Calculations on rhombohedral Bi₆IrO₁₂ in R-3 (temperature: 300, mass of: Ir, mass: 58.9) with Boltzmann equation in r²SCAN, with Ir's mass set to 58.9 (remark: without scattering by spins) yield a r2SCAN Boltzmann-transport lattice thermal conductivity κ_lat at 300 K, averaged over x, y and z, with the mass of one element artificially changed of 1.92 W m-1 K-1, a lattice thermal conductivity along the most conductive direction at 300 K (BTE, r2SCAN, atomic mass of one element changed) of 2.36 W m-1 K-1, a smallest principal component of the lattice thermal conductivity tensor at 300 K from the Boltzmann transport equation with r²SCAN and a modified mass for one element of 1.71 W m-1 K-1, a κL,max/κL,min at 300 K (r²SCAN, BTE, mass of one element modified) of 1.38, a κ_lat (avg., isotopically pure, 300 K, r2SCAN-BTE, mass of one element modified) of 1.93 W m-1 K-1 and an a-axis lattice thermal conductivity κ_lat at 300 K with mass substitution on one element (r2SCAN, phonon BTE) of 1.71 W m-1 K-1. With DFT (r2SCAN), we obtain for orthorhombic Rb₂Au₃ in Immm an energy width of the hyperbolic regime of 0.20 eV, a chroma in the L*a*b* color space of 6, a L* of 70, a redness (a*) of -6, a CIELAB yellow-blue coordinate b* of -2 and a smallest eigenvalue of the plasma frequency tensor of 2.13 eV. Calculations on orthorhombic Ca₂Ni₂In in Cmmm with r²SCAN, from the Fermi surface yield a ⟨ħω_p⟩ of 4.46 eV. Calculations on the (001) orthorhombic BaLa₂O₄ surface in Pnma with DFT (r2SCAN) yield a valence band maximum below the vacuum level of 4.54 eV. With DFT (r2SCAN), we obtain for the (001) tetragonal BiAlTeCl₄ surface in I-4 a specific surface energy of 0.11 J m-2. With the Bethe-Salpeter equation for an X-ray absorption spectrum (on r²SCAN's bands), we obtain for orthorhombic LuCuO₃ in Pnma (element: O, site: O1) (remark: at one of O's 2 sites) a BSE absorption cross-section at the first O K-edge peak of 2.24 Mb. Calculations on monoclinic Bi₃InS₆ in P2₁/m with hybrid DFT (HSE06) yield a theoretical minimum vertical gap between the valence and conduction bands of 1.81 eV. Calculations on 1T-SiTe2 in P-3m1 with rev-vdW-DF2 yield a ΔEf of 0.06 eV/atom. With DFT (r2SCAN), we obtain for monoclinic LaYO₂(O₂) in Cm a cell volume per atom of 14.2 Å^3/atom. With r²SCAN+rVV10 with independent particles and HSE06's gap, at long wavelengths, we obtain for tetragonal ordered Cd₀.₅Zn₀.₅GeP₂ in I-4 (gap: HSE06, wavelength: 589, thickness: 500) a static refractive index in the independent-particle approximation of 3.16 and an independent-particle birefringence Δn in the long-wavelength limit of 0.024. With DFT (r2SCAN), we obtain for cubic HgIn₂O₄ in Fd-3m a κL along the highest-κ direction at 300 K (r2SCAN, BTE) of 4.30 W m-1 K-1. Calculations on rhombohedral CsErS₂ in R-3m with hybrid DFT (HSE06) (remark: 4f levels left out) yield a theoretical E_gap of 3.00 eV. With Boltzmann equation in the hybrid HSE06, we obtain for triclinic ordered AgCd₀.₅Zn₁.₅GaS₄ in P1 a wave-like tunneling fraction of κL at 300 K from the Boltzmann transport equation with HSE06 of 3.20 %, a κ_lat anisotropy (most conductive over least conductive direction) at T = 300 K in HSE06 of 1.09, a κL along the lowest-κL direction (HSE06, 300 K) of 3.72 W m-1 K-1, a mode-averaged phonon linewidth normalized by frequency at 300 K with the HSE06 hybrid functional of 2.1 % and an average lattice thermal conductivity at 300 K from the Boltzmann transport equation (HSE06) of 3.90 W m-1 K-1. Calculations on GaAlSb2 in P-4m2 (temperature: 300, grain: 20) with Boltzmann equation in the hybrid HSE06 yield an average lattice thermal conductivity at 300 K from the Boltzmann transport equation (HSE06) of 45.78 W m-1 K-1, a phonon thermal conductivity κph in the direction where it is lowest, from the Boltzmann equation with HSE06 at 300 K of 43.04 W m-1 K-1, a max/min LTC anisotropy at 300 K (DFT-HSE06 + BTE) of 1.10, an average phonon linewidth-to-frequency ratio at 300 K from the Boltzmann transport equation with HSE06 of 0.40 %, a wave-like tunneling fraction of κL at 300 K from the Boltzmann transport equation with HSE06 of 0.06 % and an orientation-averaged phonon thermal conductivity at 300 K for a crystallite size of 20 nm, calculated with the HSE06 hybrid functional of 4.03 W m-1 K-1. Calculations on ZrMnSi in Pnma with DFT (r2SCAN) yield a visible light transmittance of a film 10 nm thick of 22.4 %, a quasi-static Q_LSPR (−ε1/ε2) at 555 nm of 0.00, a power reflection coefficient at 555 nm of 50 % and a reflectance difference between polarizations at 555 nm of 7 points. Calculations on CuCdGaS3 in C2221 with HSE06, of the electrons alone, at long wavelengths yield a refractive index anisotropy (Δn) of 0.010 and an index of refraction (n) of 2.426. Calculations on orthorhombic Ba₃ZrF₁₀ in Cmcm (temperature: 50) with Boltzmann equation in r²SCAN yield a r2SCAN BTE lattice thermal conductivity at 50 K, averaged over x, y and z of 3.97 W m-1 K-1, a lattice thermal conductivity along the least conductive direction at 50 K (BTE, r2SCAN) of 3.16 W m-1 K-1, a κL anisotropy (max/min) at 50 K from the r²SCAN phonon BTE of 1.41, a ⟨Γ/ω⟩ (phonon BTE, r2SCAN, 50 K) of 0.93 % and a fraction of the phonon thermal conductivity carried by interband tunneling at 50 K (r2SCAN BTE) of 2.05 %. Calculations on CaCN2 in R-3m with r²SCANh yield a clamped-ion dielectric permittivity ε(∞) of 3.11, a lowest optical phonon frequency at Γ of 250 cm^-1 and a highest phonon frequency at Γ with the non-analytical term correction of 2249 cm^-1. With Boltzmann equation in r²SCAN, with Ga's mass set to 165, we obtain for tetragonal Cu₃GaS₄ in I-42m (temperature: 300, mass of: Ga, mass: 165.0) (remark: without scattering by electrons; metallic, and in good metals electrons carry most of the heat; the lattice part leaves out scattering by electrons, so may be too high) a b-axis lattice thermal conductivity at 300 K (BTE, r2SCAN) with the atomic mass of one element changed of 16.75 W m-1 K-1 and a lattice thermal conductivity along the c axis at 300 K (BTE, r2SCAN, one element's mass modified) of 17.61 W m-1 K-1. Calculations on orthorhombic Ce₃SbAs₂ in Immm (element: Sb) with a learned potential, harmonic, on a structure that the potential relaxed and DFT didn't yield a wavenumber of the lowest-lying q = 0 optical phonon computed with an ML potential (negative for an unstable mode) of 76 cm^-1, an ω_max(Γ) (MLIP, no LO-TO splitting) of 177 cm^-1, a minimum phonon frequency over cell-doubling q-points with a machine-learned interatomic potential (negative values denote imaginary frequencies) of 48 cm^-1, a MLIP minimum phonon frequency ω_min (negative if imaginary, otherwise 0) of 0 cm^-1, a highest phonon frequency from a machine-learned interatomic potential of 191 cm^-1 and a first moment of the normalised phonon DOS from a machine-learned potential of 124 cm^-1. Calculations on bridgmanite (MgSiO3) in Pnma (temperature: 300, grain: 1000) with hybrid DFT (HSE06) yield a lattice thermal conductivity (LTC) along the highest-LTC direction, HSE06-BTE, 300 K of 16.54 W m-1 K-1, a directionally averaged lattice thermal conductivity κL of the isotopically pure crystal at 300 K from the HSE06 phonon BTE of 16.29 W m-1 K-1, a 4ph share of the total scattering rate of heat-carrying phonons at 300 K (HSE06 phonon BTE) of 7.3 %, a HSE06 BTE mean free path Λ50 at 50% thermal conductivity accumulation at 300 K of 49.8 nm, a lattice thermal conductivity along the a axis at 300 K from the Boltzmann transport equation with HSE06 of 15.20 W m-1 K-1 and a BTE-calculated LTC along the b axis at 300 K using HSE06 of 16.32 W m-1 K-1. When it is measured, the thermal conductivity is 5.1 W/(m K) (polycrystal, 295 K). Calculations on the (0001) rhombohedral Sc₂Ni₃Be surface in R-3m (treated as non-magnetic) with DFT (r2SCAN) yield an E_vac − EF of 3.03 eV. Calculations on the (201) orthorhombic CaSi₂O₅ surface in Pbam with DFT (r2SCAN) yield a specific surface energy of 0.75 J m-2. With hybrid DFT (HSE06), we obtain for monoclinic CuAlTeSe in Cc a theoretical minimum vertical gap between the valence and conduction bands of 2.18 eV, a bandgap calculated with spin–orbit coupling (SOC) of 2.07 eV, a density of 5.00 g/cm³ and a signed distance to the hull of all other phases (positive above) of 16 meV per atom.